Computed values

Task: estimate the HSE result for CaLaCuSSe2 in Cmcm.
Answer: computed bandgap 1.82 eV

Task: estimate the r2SCAN+SOC result for Ag$_2$CdBr$_2$I$_2$ in P1.
Answer: computed bandgap 2.06 eV

Task: estimate the GGA-PBEsol result for cadmoselite (cadmium selenide) (+6.75% shear, axes [0001] and [11$\bar{2}$0]).
Answer: computed bandgap 0.44 eV
Experiment gives unstrained CdSe (α, P63mc) a band gap of 1.74 eV (298 K).

Q: What does RS-DDH give for SeF$_6$ (selenium hexafluoride) in Im$\bar{3}$m (under an applied pressure of 6 GPa)?
A: The computed bandgap is 10.24 eV.

Task: estimate the N12 result for PdPt$_2$NiGe$_2$ in P3m1 (under an applied pressure of 4.5 GPa).
Answer: computed bandgap 0.00 eV

Q: What does HSE give for MgHg2Zn2Se5 in R3m (on the lattice of CdHg2Zn2Se5)?
A: The computed bandgap is 0.82 eV.

Task: estimate the GGA-PBEsol result for Ti$_2$Ta$_3$Hf$_3$ in Immm.
Answer: computed bandgap 0.00 eV

Q: What does HSE give for SrCuSF in P4/nmm (-1.2% axial strain in the [001] direction)?
A: The computed bandgap is 2.87 eV.
Measurements on unstrained SrCuSF (P4/nmm) find a band gap of 3.1 eV.